First-principles data

* AuCu3-type LaPd₃, (001) in-plane biaxial strain of -3.6%, no out-of-plane cell relaxation: PBEsol (remark: without LO-TO splitting) highest zone-center phonon frequency 193 cm-1
* hexagonal NbMo₂CN₂ (space group P-6m2, no. 187): PET-OMat-S (machine-learned potential) (remark: without LO-TO splitting) highest zone-center phonon frequency 615 cm-1
* tetragonal intermetallic Ti₂TaAl₅ (space group P4/mmm, no. 123): r²SCAN (remark: without LO-TO splitting) highest zone-center phonon frequency 342 cm-1
* cubic calcium carbide CaC₆ (space group Pm-3m, no. 221): MACE-MPA-0 (machine-learned potential) (remark: without LO-TO splitting) highest zone-center phonon frequency 1318 cm-1; vs experimental value: CaC6 (stage-1 graphite intercalation compound, R-3m): highest zone-centre phonon 1510 cm⁻¹ (300 K, micro-Raman)
* OsO2 (space group P42/mnm): PET-OMAD-S (machine-learned potential) (remark: without LO-TO splitting) highest zone-center phonon frequency 730 cm-1; vs experimental value: highest zone-centre phonon 726 cm⁻¹ (single crystal, polarized Raman)
* tetragonal sodium aluminum silicide NaAlSi (space group P4/nmm, no. 129), P = 6 GPa: PBEsol (remark: without LO-TO splitting) highest zone-center phonon frequency 436 cm-1
* rhombohedral indium scandium aluminum nitride InScAl₂N₄ (space group R-3m, no. 166): PBEsol (remark: without LO-TO splitting) highest zone-center phonon frequency 721 cm-1
* rhombohedral scandium aluminum nitride ScAlN₂ (space group R3m, no. 160): PBEsol (remark: without LO-TO splitting) highest zone-center phonon frequency 686 cm-1